Simulation summary

When ThSnBr6 (space group No. 148) is calculated with r2SCAN+rVV10, the magnetic moment is 0.00 μ_B/atom.
When CsLi3Pt6 (space group P-31m) is calculated with PBE, the magnetic moment is 0.00 μ_B/atom.
We ran r2SCAN+rVV10 on Sr4PCl5 (space group No. 71) and found that its ΔH_f is -2.53 eV/atom.
We ran r2SCAN on InGe2TaO8 (space group No. 15) and found that its effective static dielectric constant seen by a point charge is 22.2.
We ran r2SCAN on ErThAl4 (space group P6/mmm) and found that its crystal density is 6.52 g/cm^3, its energy relative to the most stable decomposition products is 36 meV/atom and its density of states at the Fermi level is 0.31 per eV per atom.
When CaScPd2 (space group No. 225) is calculated with PBE, the ΔH_f is -0.72 eV/atom.
When the (0001) surface of YOCl (space group R-3m) is calculated with band alignment in G0W0 (on r2SCAN's bands), the ionization energy (G0W0) is 9.63 eV and the depth of the G0W0 conduction band minimum below the vacuum level at the most stable surface is 2.88 eV.
When NaReN2 (space group No. 194) is calculated with r2SCAN, the average volume per atom is 10.4 A^3/atom.
We ran HSE06 on BaHo2PdO5 (space group No. 127) (remark: 4f levels left out) and found that its calculated minimum vertical gap between the valence and conduction bands is 4.01 eV.
We ran r2SCAN+rVV10 on CaAgSb (space group P4/nmm) and found that its magnetic moment is 0.00 μ_B/atom.
When Mg2Ir5GeB2 (space group No. 127) is calculated with r2SCAN, the magnetic moment is 0.00 μ_B/atom.
We ran our DFT code (PBEsol) on Si: silicon with 1 B and 3 N added, and 3 Si removed, structure d3aa22 and found that its energy relative to the starting structure is -0.23 eV.
We ran r2SCAN on CsCu4TeSe2 (space group P4/mmm) and found that its magnetic moment is 0.00 μ_B/atom.
We ran HSE06 on CuAlTeSe (space group No. 24) and found that its calculated minimum vertical gap between the valence and conduction bands is 1.84 eV.
When ScNiSn (space group No. 62) is calculated with r2SCAN, the average volume per atom is 18.0 A^3/atom. Experimentally, it has a volume of 18.03 Å³/atom (diffraction).
We ran r2SCAN on Nd2O2(CN2) (space group No. 194) (remark: 4f moments left out) and found that its magnetic moment is 0.00 μ_B/atom.
When WS2, doped with 10^20.55 cm⁻³ Nb, grown at 1100 °C with anion share 0.85 is calculated with VASP (PBEsol), the decimal logarithm of the hole number density per cubic centimetre is 20.55 and the supersaturation (μ − μ_sat) is -0.315 eV.
We ran r2SCAN+rVV10 on Ac3In (space group No. 221) and found that its energy relative to the most stable decomposition products is 52 meV/atom and its density of states at the Fermi level is 1.57 per eV per atom.
We ran VASP (PBEsol) on a sample of Cu2O grown at 700 °C (anion share 0.4) with 10^18 Na and 10^18.5 S dopant atoms per cubic centimeter and found that its decimal logarithm of the hole number density per cubic centimetre is 20.29.
When Cd(IO3)2 (space group No. 9) is calculated with r2SCAN+rVV10, the magnetic moment is 0.00 μ_B/atom.
When the (101) surface of demicheleite-(Cl) (BiSCl) (space group Pnma) is calculated with r2SCAN+rVV10, the surface energy per unit area is 0.31 J/m².
We ran PBE on BaAu (space group No. 221) and found that its magnetic moment is 0.00 μ_B/atom.
We ran r2SCAN+rVV10, against HSE06's band edges on a hydrogen interstitial (H_i) in TaVO5 (space group No. 14) and found that its interstitial hydrogen donor depth E_C − E_D is 0.45 eV and its ionization energy of the deepest defect level, measured from the nearer band edge is 0.45 eV.
We ran effective-mass theory with HSE06 parameters and dopant level on InP at strain ε = +0.5% (Mg content 2×10¹³ cm⁻³) and found that its dopant ionisation energy is 31.7 meV and its rms radius r_rms is 3.12 nm.
We ran r2SCAN+rVV10 on a (111) slab of LaSnTe3 (space group No. 129) and found that its surface energy per unit area is 0.43 J/m².
When SiO2: α-quartz with 1 Al, 1 N and 1 H added, and 2 O and 1 Si removed, in charge state +2, structure 1a3731 is calculated with our DFT code (PBEsol), the energy relative to the starting structure is -0.18 eV.
When BaNiPoO6 (space group No. 149) is calculated with r2SCAN+rVV10, the calculated minimum vertical gap between the valence and conduction bands is 1.67 eV.
When CsBa2PtAg5 (space group No. 187) is calculated with r2SCAN, the calculated band gap is 0.00 eV.
We ran r2SCAN on HfCoGa5 (space group No. 139) and found that its crystal density is 8.82 g/cm^3, its energy relative to the most stable decomposition products is 30 meV/atom, its crystal binding energy relative to isolated atoms is 3.93 eV/atom and its density of states at the Fermi level is 0.30 per eV per atom.
We ran PET-MAD, on a structure that it relaxed and DFT didn't on a (01-11) slab of Pd2Ga3 (space group No. 164) and found that its carbon adatom adsorption energy E_ad predicted by an ML potential on its own relaxed structure is 3.80 eV, its CH3 adsorption energy from relaxation with a machine-learned potential is 0.41 eV and its adsorption energy difference E_ads(C) − E_ads(CH3) from MLIP relaxations is 3.39 eV.
We ran r2SCAN+rVV10 on a (001) slab of CsAu4InS4 (space group No. 137) and found that its surface energy per unit area is 0.54 J/m².
When HoThAl4 (space group P6/mmm) is calculated with r2SCAN, the average volume per atom is 21.6 A^3/atom.